Computed values

When In3AlPAs3 (P3m1) is calculated with HSE06, the computed minimum vertical band gap is 0.919 eV. We ran DD-RSH-CAM on KF (Fm-3m) (-1.6% biaxial strain in the (111) plane) and found that its computed minimum vertical band gap is 12.55 eV. Measurements on unstrained KF (Fm-3m) find a band gap of 10.9 eV. We ran GW (G₀W₀@PBE) on half-Heusler titanium cobalt antimonide (+1.5% biaxial strain in the (001) plane) and found that its computed minimum vertical band gap is 2.012 eV. When Cd4K2Cs2AsP3 (Cm) (at 1 GPa) is calculated with HSE06, the computed minimum vertical band gap is 0.921 eV. When AgCuSrGeS3Se (P1) (at 2 GPa) is calculated with LDA, the computed minimum vertical band gap is 0.699 eV. We ran DD-r²SCANH on AlZnBO4 (I-4) and found that its computed minimum vertical band gap is 8.318 eV. We ran r²SCAN+D3(BJ) on ordered HfS1.5Se0.5 (P-3m1) and found that its computed minimum vertical band gap is 1.227 eV. We ran RS-DDH on MgBaGeSe4 (P4/nbm) and found that its computed minimum vertical band gap is 3.255 eV. We ran DD-r²SCANH+SOC on ZnAg2SiS4 (Pc) (+3% biaxial strain in the (010) plane, other dimensions held) and found that its computed minimum vertical band gap is 3.342 eV. Experimentally, unstrained ZnAg2SiS4 (Pc) has an optical gap of 3.28 eV. When vanadium pentafluoride (Cc) (at 1.5 GPa) is calculated with HSE06+D3(BJ), the computed minimum vertical band gap is 5.453 eV. We ran LDA on MgPb2N6C6O6 (R-3) and found that its computed minimum vertical band gap is 3.626 eV. We ran HSE06+D3(BJ) on TeOH2 (Pca2_1) and found that its computed minimum vertical band gap is 2.045 eV. We ran HSE06 on ordered Al0.5Ga1.5Te3 (P1) and found that its computed minimum vertical band gap is 1.495 eV. We ran HISS on Ge3Sn3Se2Te4 (C2/m) and found that its computed minimum vertical band gap is 0.539 eV and its hole effective mass mh* harmonically averaged over directions is 0.054 m₀. When Zn2CdHgTe4 (P-4m2) is calculated with PBEsol, the computed minimum vertical band gap is 0.434 eV. We ran r²SCAN-L on carbon ditelluride (Pa-3) (at 1.5 GPa) and found that its computed minimum vertical band gap is 1.174 eV. We ran M06-2X on ordered Sn0.75Si0.25O2 (R-3) and found that its computed minimum vertical band gap is 7.243 eV. When kesterite CZTS is calculated with revPBE0, the computed minimum vertical band gap is 2.024 eV. When BaMgTl2Cl6 (R-3) (on the lattice of SrMgTl2Cl6) is calculated with r²SCAN+rVV10+SOC, the computed minimum vertical band gap is 4.029 eV. When SnCdLi2Br6 (R3) (+0.75% biaxial strain in the (10-10) plane) is calculated with HSE06, the computed minimum vertical band gap is 3.474 eV, the elastic strain energy is 0.359 meV atom⁻¹ and the ⟨σ∥⟩ (tension positive) is 0.271 GPa. We ran HSE06 on SrNbOsGa (F-43m) and found that its computed minimum vertical band gap is 1.104 eV. We ran HSE06 on AlGa2ScN4 (Amm2) (+0.75% uniaxial strain along [100]) and found that its computed minimum vertical band gap is 3.889 eV. When GeC (R-3m) is calculated with HSE06, the computed minimum vertical band gap is 2.694 eV. We ran HSE06+D3 on gallium monochloride (C2/m) (+3.6% shear strain between [100] and [010]) and found that its computed minimum vertical band gap is 1.464 eV, its elastic strain energy is 1.666 meV atom⁻¹ and its shearing stress is 0.521 GPa. When CdLiCsSe2 (I-4m2) is calculated with MN15-L, the computed minimum vertical band gap is 2.289 eV. We ran HSE03 on Sn5S2Se2Te (R3m) (+1.2% biaxial strain in the (10-10) plane) and found that its computed minimum vertical band gap is 0.242 eV, its elastic strain energy is 1.343 meV atom⁻¹ and its ⟨σ∥⟩ (tension positive) is 0.617 GPa. We ran WC on Sr2AgCuO4 (C2/m) and found that its computed minimum vertical band gap is 0.679 eV. We ran mTASK on Sr2HgO3 (R-3m) (on the lattice of Ba2HgO3) and found that its computed minimum vertical band gap is 3.468 eV. When ordered Cd0.6Zn0.4Te (I-4m2) is calculated with B1WC, the computed minimum vertical band gap is 1.580 eV. Experimentally, Cd0.6Zn0.4Te (alloy, F-43m) has a band gap of 1.84 eV (film, 4.5 K, exciton photoluminescence plus binding energy). We ran HSE06 on chalcopyrite silver gallium selenide (+1.6% uniaxial strain along [110]) and found that its computed minimum vertical band gap is 1.385 eV, its elastic strain energy is 1.075 meV atom⁻¹ and its σ_uniaxial (tensile > 0) is 0.854 GPa. Experimentally, unstrained AgGaSe2 (I-42d) has a band gap of 1.83 eV. When sulvanite copper niobium sulfide (P-43m) is calculated with TPSS, the computed minimum vertical band gap is 2.178 eV. When ZnHg2Cd2S5 (R3m) (-1.5% biaxial strain in the (0001) plane) is calculated with HSE06, the computed minimum vertical band gap is 1.150 eV, the elastic strain energy is 3.570 meV atom⁻¹ and the ⟨σ∥⟩ (tension positive) is -1.562 GPa.